| Compound | Symmetry | System | Method | Remark | Result | measured |
|---|---|---|---|---|---|---|
| HfSn2SiO8 | Cmm2 | - | SevenNet-l3i5+D3(BJ) (machine-learned potential) | - | formation energy -2.37 eV/atom | - |
| ordered W0.5Mo0.5N | P-6m2 | +1.8% shear strain between [11-20] and [0001] | PET-MAD-S 1.6 (machine-learned potential) | - | energy relative to the unstrained cell 2.495 meV/atom; shear stress 4.397 GPa | - |
| Cr2O3 | R-3c | - | WC | - | magnetic moment 1.20 μB/atom | - |
| BaSe2 | I4/mmm | - | PBEsol | doubtful: it relaxed to a cell whose proportions differ from the given one's by over 8% | hole mass (harmonic mean over directions) 0.721 m_e | - |
| TiSe2 | - | free-standing 2D crystal | PET-MAD-S 1.6 (machine-learned potential) | without LO-TO splitting | highest zone-center phonon 313 cm-1 | - |
| ZrSiO4 | P4/nbm | +1.5% shear strain between [100] and [001] | HSE06@PBE | - | calculated smallest direct gap 5.563 eV | - |
| Ba2HfZrO6 | Fm-3m | on the lattice of Ba2ZrTiO6 | SevenNet-0 (machine-learned potential) | without LO-TO splitting | highest zone-center phonon 860 cm-1 | - |
| WMoP2I2 | Pmc21 | +2% uniaxial strain along [001] | LDA | - | density of states within about 0.4 eV of the Fermi level 0.607 states/eV per atom | - |
| Y4MgZnS8 | F-43m | +1.5% uniaxial strain along [111] | MACE-MPA-0 (machine-learned potential) | - | volume 24.6 Å³/atom | - |
| L12 Pt3Sn | - | -2.25% biaxial strain in the (110) plane | PW91 | - | volume 16.6 Å³/atom | unstrained Pt3Sn (Pm-3m): volume = 16.00 Å³/atom (diffraction) |
| quartz (SiO2) | P3_221 | at 5 GPa | PBE+D3(BJ) | - | electron effective mass 0.48 m_e | SiO2 (amorphous): electron mass = 0.5 m_e (film, tunnelling effective mass, thermally grown thin oxide, Fowler-Nordheim tunnelling) |
| Mn6FeNi7 | P4/mmm | - | PBE | - | lattice constant a 2.930 Å; lattice constant c 20.09 Å; density 7.664 g/cm³; mean distance to the nearest neighbour 2.516 Å; shortest distance from Fe to its first shell of neighbours 2.476 Å; longest distance from Fe to its first shell of neighbours 2.476 Å | - |
| Rb2TaNbO6 | Pmm2 | at 10 GPa | r²SCAN | - | volume 12.6 Å³/atom | - |
| LiZn3B | P6/mmm | - | r²SCAN | doubtful | density of states within about 0.2 eV of the Fermi level 0.222 states/eV per atom | - |
| Cr2AlNbSe6 | R3 | +0.75% biaxial strain in the (0001) plane | HSE06 | - | magnetic moment 0.40 μB/atom | - |
| Pd2InSb | Pmma | +2% biaxial strain in the (010) plane | PBEsol | - | calculated band gap 0.00 eV | - |